| Formula | Symmetry | System | experiment | Method | Result |
|---|---|---|---|---|---|
| CoSi2 | P6/mmm | - | - | WC | electronic DOS in a window of about ±0.2 eV centered on the Fermi energy 0.991 states/eV per atom; average v_F 3.602 10⁵ m/s; max. atomic spin moment m_s 0.000 μB |
| fluorite-type BaF2 | - | - | smallest direct gap 11.0 eV (far-UV reflectance) | PBE0@PBE | calculated smallest direct gap 9.759 eV |
| Li3NbAs2Cl2 | Fmm2 | 3 GPa | - | PBEsol | a-axis length 7.504 Å; lattice constant b 10.68 Å; unit-cell edge length c 6.697 Å; density 4.140 g/cm^3; average nearest-neighbor distance ⟨d_NN⟩ 2.515 Å; mean bond length between the Nb site and its 7 nearest neighbours 2.653 Å |
| IrV2NbO8 | Cmmm | - | - | PBEsol | electronic DOS in a window of about ±0.4 eV centered on the Fermi energy 0.343 states/eV per atom; spin polarisation of the electronic states near the Fermi level 35.25 %; max. atomic spin moment m_s 0.576 μB |
| AlVO2Se2 | P-6m2 | - | - | LDA+U | magnetic moment per atom 0.19 μ_B/atom |
| ScGaAl2N4 | Cm | -3% [010] uniaxial strain | - | r²SCAN | directionally averaged hole effective mass (harmonic mean) 1.158 m₀; E(ε) − E(0) 9.406 meV/atom; uniaxial normal stress (compression negative) -8.680 GPa |
| ordered GeS0.5Se0.5 | - | atomically thin sheet, both in-plane lattice constants changed by +1.2% | - | r²SCAN | electron affinity (EA) 3.30 eV |
| InAlSb2 | Cm | +1.5% biaxial strain in the (010) plane, other dimensions held | - | HSE06@PBE | calculated band gap 0.88 eV |